ordered Mg0.625Hg0.375S (space group P3m1, No. 156)
functional: PET-OMat-S (machine-learned potential)
cell volume per atom: 24.5 Å3/atom

CdHg2Zn3S6 (space group P3m1)
functional: PET-MAD-S 1.6+D3(BJ) (machine-learned potential)
cell volume per atom: 22.2 Å3/atom

InAl2P2Sb (space group Cm), -1.2% uniaxial strain along [100]
functional: DFT (PBEsol)
theoretical bandgap: 0.99 eV

Hf2GaBi3 (space group P-4m2, No. 115)
functional: PET-MAD-S 1.6 (machine-learned potential)
elastic modulus C44: 36.95 GPa
νH: 0.279
longitudinal sound velocity vl (polycrystalline): 3.316 km/s
polycrystalline shear wave velocity: 1.836 km/s
Debye temperature (elastic): 210.6 K

NaAuBaSe2 (space group P2/c, No. 13), on the lattice of NaAuPbSe2
functional: DSH+SOC
theoretical lowest direct band-gap energy E_dir: 3.720 eV

BaAgSn (space group P-6m2, No. 187)
functional: DFT-LDA
theoretical bandgap: 0.00 eV

ZrO2 (space group P4_2/nmc, No. 137)
functional: HSE06+BSE
remark: doubtful: differences from other cells or methods may come from unequal k-meshes, smearings or other settings
589 nm refractive index with excitonic contributions included: 2.244
experimental value: ZrO2 (tetragonal, P42/nmc): refractive index = 2.05 (film, visible region, approximate)

InGa2AlAs4 (space group Pmm2)
functional: r2SCAN meta-GGA
lattice parameter a: 4.078 Å
lattice constant b: 4.082 Å
c lattice constant: 11.60 Å
calculated density: 4.997 g cm⁻³
mean NN distance: 2.483 Å

CaCo2SiP (space group I4mm, No. 107)
functional: HSE06 hybrid DFT
incompressibility: 136 GPa

Ta2ZrN3 (space group P-62c, No. 190)
functional: DFT (PBEsol)
elastic modulus C33: 612.3 GPa
elastic modulus C44: 170.0 GPa
νH: 0.252
longitudinal sound velocity vl (polycrystalline): 6.637 km/s
polycrystalline shear wave velocity: 3.820 km/s
Debye temperature (elastic): 555.1 K

B2 RuAl, -0.5% biaxial strain in the (110) plane
functional: DFT-LDA
theoretical bandgap: 0.00 eV
experimental value: unstrained RuAl (Pm-3m): band gap = 0 eV (metallic, no gap)

In5N2As2Sb (space group R3m)
functional: PET-OMAD-S (machine-learned potential)
incompressibility: 64 GPa

CdI2-type SiS2, -1.5% biaxial strain in the (0001) plane
functional: MACE-MPA-0+D3(BJ) (machine-learned potential)
energy difference ΔE with respect to the unstrained lattice: 8.141 meV per atom
mean in-plane stress (negative in compression): -4.991 GPa

Ag2ZnSiSSe3 (space group Cm), -2.4% biaxial strain in the (100) plane
functional: HSE06 hybrid DFT
theoretical lowest direct band-gap energy E_dir: 1.774 eV
energy difference ΔE with respect to the unstrained lattice: 8.362 meV per atom
mean in-plane stress (negative in compression): -2.332 GPa

PbZnSeTe (space group Cc, No. 9)
functional: r2SCAN meta-GGA
remark: doubtful: this method may have relaxed the cell to another structure than the given one
cell volume per atom: 30.2 Å3/atom

B6P2AsSb3 (space group P3m1, No. 156)
functional: r2SCAN0
theoretical bandgap: 1.65 eV

beta-MoB (space group Cmcm), +0.8% biaxial strain in the (001) plane
functional: r2SCAN meta-GGA
first-shell B bond distance (max.): 1.841 Å
εzz (z normal to the (001) plane): -0.547 %

RuPt4 (space group R-3m, No. 166)
functional: r2SCAN+rVV10
cell volume per atom: 14.8 Å3/atom

Li2CaSe2 (space group P-3m1, No. 164)
functional: r2SCAN+rVV10
theoretical bandgap: 3.39 eV

LiZrIrGe (space group F-43m)
functional: PET-MAD-S 1.6 (machine-learned potential)
remark: without LO-TO splitting
top zone-centre optical mode: 360 1/cm

Ba3Sr4O7 (space group Immm, No. 71), -2.4% uniaxial strain along [001]
functional: DFT (PBEsol)
energy difference ΔE with respect to the unstrained lattice: 3.972 meV per atom
uniaxial stress (tension positive): -2.878 GPa

brookite TiO2 (space group Pbca), -0.8% uniaxial strain along [001]
functional: Buckingham (force field)
energy difference ΔE with respect to the unstrained lattice: 0.442 meV per atom
uniaxial stress (tension positive): -1.702 GPa

KLiSnS2 (space group C2/m), at 4 GPa
functional: DFT (PBEsol)
cell volume per atom: 21.9 Å3/atom

ordered CdGe0.5Sn1.5Se3 (space group C2/m, No. 12)
functional: PET-OMAD-S (machine-learned potential)
maximum zone-centre vibrational frequency of the computational cell: 150.5 1/cm